Simulation summary

## Sr2MgReO6 (space group Fm-3m, no. 225), neutral V_Mg, 40 atoms/cell
PBEsol results
remark: doubtful
density of states within about 0.4 eV of the Fermi level: 0.225 states/eV per atom
net spin moment of the cell: 0.002 μB
largest spin moment on one atom: 0.001 μB

## CaNiZnP2 (space group I-4m2, no. 119)
PBE results
density of states within about 0.4 eV of the Fermi level: 0.419 states/eV per atom

## 3C-elemental silver
PBEsol results
density of states within about 0.4 eV of the Fermi level: 0.277 states/eV per atom
Drude plasma energy (mean over directions): 9.228 eV
resistivity times mean free path, ρλ (mean over directions): 8.320 10⁻¹⁶ Ω m²
measured: plasma energy = 9.2 eV (Drude plasma energy)

## TaNb3As2P2 (space group Pmm2, no. 25), Si_As (next to 4 Nb and 2 Ta), x_Si = 25%
r2SCAN+rVV10 results
remark: doubtful
density of states within about 0.4 eV of the Fermi level: 0.318 states/eV per atom

## cobalt (Co) (space group Fm-3m, no. 225)
PBE results
density of states within about 0.4 eV of the Fermi level: 1.129 states/eV per atom
spin polarisation near the Fermi level: -69.25 %
largest spin moment on one atom: 1.704 μB
measured: Co (cubic close-packed (fcc), nanocrystalline, Fm-3m): ordered moment = 1.8 μB (film, 21.6 nm, for Co, 300 K, SQUID magnetometry)

## BaPtSb (space group P-6m2, no. 187)
WC results
remark: doubtful
density of states within about 0.4 eV of the Fermi level: 0.571 states/eV per atom

## PtNiAl2 (space group I4/mmm, no. 139), Au_Pt, 1-in-8 replacement
LDA results
density of states within about 0.4 eV of the Fermi level: 0.386 states/eV per atom

## HfZr2N3 (space group I4/mmm, no. 139)
LDA results
density of states within about 0.4 eV of the Fermi level: 0.300 states/eV per atom

## Cu2SSe (space group P3m1, no. 156), neutral V_Se (site 1 of 3), 36 atoms/cell
PBE results
density of states within about 0.4 eV of the Fermi level: 0.427 states/eV per atom

## Pd6Au3In2Bi (space group Fmmm, no. 69), Cd_Au (next to 4 Bi and 8 Pd), 1-in-6 replacement
PBEsol results
density of states within about 0.4 eV of the Fermi level: 0.414 states/eV per atom

## PaPt3 (space group P6_3/mmc, no. 194), Zr_Pa, 1-in-6 replacement
optB88-vdW results
density of states within about 0.4 eV of the Fermi level: 0.532 states/eV per atom

## Cd4SO3 (space group Pm-3m, no. 221)
LDA results
remark: doubtful
density of states within about 0.4 eV of the Fermi level: 0.026 states/eV per atom

## TiTaAl4 (space group Amm2, no. 38), neutral V_Al (site 2 of 4), 36 atoms/cell
PBEsol results
density of states within about 0.4 eV of the Fermi level: 0.445 states/eV per atom

## ZrPtSe3Te (space group P3m1), Bi substituting for Te, 1 in 4
r2SCAN+D3(BJ) results
density of states within about 0.4 eV of the Fermi level: 0.343 states/eV per atom

## NaAlSi (space group Cmme, no. 67), As_Si, doped at 1 in 8, biaxially strained by -1% in the (110) plane
PBE results
density of states within about 0.4 eV of the Fermi level: 0.152 states/eV per atom

## RuRhAl2 (space group P4/mmm, no. 123)
rSCAN results
remark: doubtful
density of states within about 0.4 eV of the Fermi level: 0.357 states/eV per atom

## TaNb2CN2 (space group P3m1, no. 156), Cl_C, 1-in-4 replacement
r²SCAN results
remark: doubtful
density of states within about 0.4 eV of the Fermi level: 0.178 states/eV per atom

## W4GeSi7 (space group Amm2, no. 38), Zn_Si (site 3 of 5), 1-in-14 replacement
PBE results
density of states within about 0.4 eV of the Fermi level: 0.245 states/eV per atom

## CdO (space group Fm-3m), Li substituting for Cd, 1 in 16
PBEsol results
density of states within about 0.4 eV of the Fermi level: 0.415 states/eV per atom

## Cu2Sb-type MnAlGe (space group P4/nmm), neutral Ge vacancy, 24-atom cell
PBEsol results
density of states within about 0.4 eV of the Fermi level: 0.482 states/eV per atom
spin polarisation near the Fermi level: -23.42 %
net spin moment of the cell: 15.82 μB
largest spin moment on one atom: 2.005 μB

## CoNiGe2 (space group Pmn2_1, no. 31), neutral V_Co, 32 atoms/cell
PBE results
density of states within about 0.4 eV of the Fermi level: 0.428 states/eV per atom

## TaNbAl6 (space group Cmmm, no. 65), in-plane biaxial strain of -0.75%, (010)-oriented, i.e. {001} in the tetragonal setting
r²SCAN results
density of states within about 0.4 eV of the Fermi level: 0.137 states/eV per atom

## Nb2AsP (space group Imm2, no. 44), Si_As, 1-in-9 replacement
PBEsol results
density of states within about 0.4 eV of the Fermi level: 0.362 states/eV per atom

## indium monotelluride-II, Cl_Te, 1-in-16 replacement
RPBE results
density of states within about 0.4 eV of the Fermi level: 0.464 states/eV per atom